HISS run on Cd₄HgZn₂S₇ (#8), point defect Sb_{S} (site 3 of 7), 1 out of 21 (remark: doubtful) finished: calculated largest energy gap near the Fermi level = 1.158 eV
TPSSh run on MgTl₂SnTe₄ (#121), neutral point defect Snᵢ, 32-atom supercell finished: calculated largest energy gap near the Fermi level = 0.533 eV, calculated gap between the highest occupied and lowest unoccupied levels = 0.533 eV
HSE06+D3 run on BeZnI4 (C2), S substituting for I, 1 in 24 finished: calculated largest energy gap near the Fermi level = 2.453 eV, calculated gap between the highest occupied and lowest unoccupied levels = 1.635 eV, net magnetic moment of the simulation cell (spin only) = 1 Bohr magnetons, largest atomic spin magnetic moment = 0.472 Bohr magnetons
HSE06 hybrid DFT run on monoclinic lanthanum orthotantalate, point defect C_{O} (site 3 of 4), 3.12% C doping finished: calculated largest energy gap near the Fermi level = 2.493 eV, calculated gap between the highest occupied and lowest unoccupied levels = 2.493 eV, net magnetic moment of the simulation cell (spin only) = 2 Bohr magnetons, largest atomic spin magnetic moment = 1.084 Bohr magnetons
HSEsol run on Fe₃Al₂Si₃ (#2), point defect C_{Si} (6-fold site), 1 out of 12 finished: calculated largest energy gap near the Fermi level = 1.023 eV, calculated gap between the highest occupied and lowest unoccupied levels = 1.023 eV; vs measured: undoped Fe3Al2Si3 (P-1): band gap = 0.18 eV (polycrystal, Arrhenius plot of resistivity)
DFT (PBEsol) run on rhombohedral BiFeO3 (R3c), Pt substituting for Bi, 1 in 8 (remark: doubtful: the moment doesn't fit the electron count, so bands are partly filled on this k-mesh) finished: calculated largest energy gap near the Fermi level = 0.630 eV, calculated gap between the highest occupied and lowest unoccupied levels = 0.000 eV
r2SCAN+rVV10 run on Ga₅AlAs₂Sb₄ (#25) finished: calculated largest energy gap near the Fermi level = 0.643 eV, calculated gap between the highest occupied and lowest unoccupied levels = 0.643 eV
r2SCAN+D3(BJ) run on Be2H4BNO3F2 (R3), Si substituting for B, 1 in 4 (remark: doubtful) finished: calculated largest energy gap near the Fermi level = 2.683 eV; vs measured: undoped Be2H4BNO3F2 (R32): optical gap = 8.12 eV (UV absorption edge)
rMGGAC run on GeBiTe₃ (#162), point defect Pb_{Bi}, 1 out of 6 finished: calculated largest energy gap near the Fermi level = 0.901 eV, calculated gap between the highest occupied and lowest unoccupied levels = 0.000 eV
HSE06 hybrid DFT run on AuGa₅Te₈ (#111), point defect Bi_{Te} (next to 1 Au and 2 Ga), 3.12% Bi doping (remark: doubtful) finished: calculated largest energy gap near the Fermi level = 0.308 eV, calculated gap between the highest occupied and lowest unoccupied levels = 0.000 eV
HSE06 hybrid DFT run on Sr2FeO3F (I4mm), Ru substituting for Fe, 1 in 4 (remark: doubtful) finished: calculated largest energy gap near the Fermi level = 1.649 eV, calculated gap between the highest occupied and lowest unoccupied levels = 1.649 eV, net magnetic moment of the simulation cell (spin only) = 5.997 Bohr magnetons, largest atomic spin magnetic moment = 4.072 Bohr magnetons
HSE06 hybrid DFT run on Na2AgP (Cmcm), Cd substituting for Na, 1 in 16 finished: calculated largest energy gap near the Fermi level = 0.448 eV, calculated gap between the highest occupied and lowest unoccupied levels = 0.000 eV
HSE06 hybrid DFT run on ordered In₀.₆₂₅Ga₀.₃₇₅P₀.₃₇₅As₀.₆₂₅ (#25), neutral point defect As_{In} (next to 2 As and 2 P), 32-atom supercell finished: calculated largest energy gap near the Fermi level = 0.319 eV, calculated gap between the highest occupied and lowest unoccupied levels = 0.319 eV
DFT (PBEsol) run on CaMnF₅ (#15), point defect Bi_{Ca}, 1 out of 4 (remark: not the ground state) finished: calculated largest energy gap near the Fermi level = 0.813 eV, calculated gap between the highest occupied and lowest unoccupied levels = 0.000 eV
WC run on SnGe₅Te₆ (#8), point defect In_{Ge} (site 4 of 5), 1 out of 15 finished: calculated largest energy gap near the Fermi level = 0.233 eV, calculated gap between the highest occupied and lowest unoccupied levels = 0.000 eV
HSE06 hybrid DFT run on VTaO4 (C2/m), neutral Ta vacancy, 36-atom cell (remark: doubtful) finished: calculated largest energy gap near the Fermi level = 1.006 eV
HSE12 run on CdGe2O5 (P-1), Cu substituting for Cd, 1 in 4 finished: calculated largest energy gap near the Fermi level = 4.283 eV, calculated gap between the highest occupied and lowest unoccupied levels = 4.283 eV, net magnetic moment of the simulation cell (spin only) = 1 Bohr magnetons, largest atomic spin magnetic moment = 0.813 Bohr magnetons
HSE06 hybrid DFT run on BaMgS₂O₈ (#148), point defect Te_{S}, 1 out of 8 finished: calculated largest energy gap near the Fermi level = 5.322 eV, calculated gap between the highest occupied and lowest unoccupied levels = 5.322 eV
DFT (PBEsol) run on Zr₂N₂O (#139), neutral point defect Nᵢ, 25-atom supercell finished: calculated largest energy gap near the Fermi level = 0.710 eV, calculated gap between the highest occupied and lowest unoccupied levels = 0.710 eV
HSE06 hybrid DFT run on strontium oxyorthosilicate (#130), point defect Se_{O} (5-fold site), 1 out of 20 finished: calculated largest energy gap near the Fermi level = 4.796 eV, calculated gap between the highest occupied and lowest unoccupied levels = 4.796 eV
HISS run on zirconium(IV) iodide (#15), neutral point defect Vac_{I} (site 3 of 4), 40-atom supercell finished: calculated largest energy gap near the Fermi level = 1.468 eV, calculated gap between the highest occupied and lowest unoccupied levels = 1.242 eV, net magnetic moment of the simulation cell (spin only) = 1 Bohr magnetons, largest atomic spin magnetic moment = 0.381 Bohr magnetons
DFT (PBEsol) run on Ti₂SnO₆ (#162), point defect In_{Ti}, 1 out of 6 finished: calculated largest energy gap near the Fermi level = 1.993 eV, calculated gap between the highest occupied and lowest unoccupied levels = 0.000 eV
r2SCAN0 run on SiS2 (P21/c), In substituting for Si, 1 in 12 finished: calculated largest energy gap near the Fermi level = 3.619 eV, calculated gap between the highest occupied and lowest unoccupied levels = 0.997 eV, net magnetic moment of the simulation cell (spin only) = 1 Bohr magnetons, largest atomic spin magnetic moment = 0.427 Bohr magnetons
HSE06 hybrid DFT run on SrGd₂O₄ (#227), neutral point defect Vac_{O}, 28-atom supercell finished: calculated largest energy gap near the Fermi level = 3.140 eV, calculated gap between the highest occupied and lowest unoccupied levels = 1.321 eV, net magnetic moment of the simulation cell (spin only) = 56 Bohr magnetons, largest atomic spin magnetic moment = 6.932 Bohr magnetons
DD-RSH-CAM run on ordered AlP₀.₂₅As₀.₇₅ (#121) finished: calculated largest energy gap near the Fermi level = 2.195 eV, calculated gap between the highest occupied and lowest unoccupied levels = 2.195 eV
HSE06 hybrid DFT run on Ba2CdS3 (Pnma), P substituting for S (site 1 of 3), 1 in 24 finished: calculated largest energy gap near the Fermi level = 1.455 eV, calculated gap between the highest occupied and lowest unoccupied levels = 1.432 eV, net magnetic moment of the simulation cell (spin only) = 1 Bohr magnetons, largest atomic spin magnetic moment = 0.525 Bohr magnetons
GFN1-xTB (tight binding) run on Cu₂HgBr₃I (#1), point defect Cl_{I}, 1 out of 5 finished: calculated largest energy gap near the Fermi level = 2.509 eV, calculated gap between the highest occupied and lowest unoccupied levels = 2.509 eV
HSE06 hybrid DFT run on CuPN₂ (#122) finished: calculated largest energy gap near the Fermi level = 3.359 eV, calculated gap between the highest occupied and lowest unoccupied levels = 3.359 eV
r2SCAN+rVV10 run on MnPdO₄, 2D slab finished: calculated largest energy gap near the Fermi level = 1.622 eV, calculated gap between the highest occupied and lowest unoccupied levels = 1.622 eV
DD-r2SCANH run on In₂SiO₅ (#2), neutral point defect Siᵢ, 32-atom supercell finished: calculated largest energy gap near the Fermi level = 2.959 eV, calculated gap between the highest occupied and lowest unoccupied levels = 2.959 eV
r2SCAN meta-GGA run on ordered Ga₀.₅Al₀.₅Sb (#115), neutral point defect Sb_{Ga} (site 2 of 2), 48-atom supercell finished: calculated largest energy gap near the Fermi level = 0.209 eV, calculated gap between the highest occupied and lowest unoccupied levels = 0.000 eV
r2SCAN0 run on Ta₃Nb₂V₂N₇ (#156), point defect Bi_{Ta} (site 3 of 3), 8.33% Bi doping finished: calculated largest energy gap near the Fermi level = 0.718 eV, calculated gap between the highest occupied and lowest unoccupied levels = 0.718 eV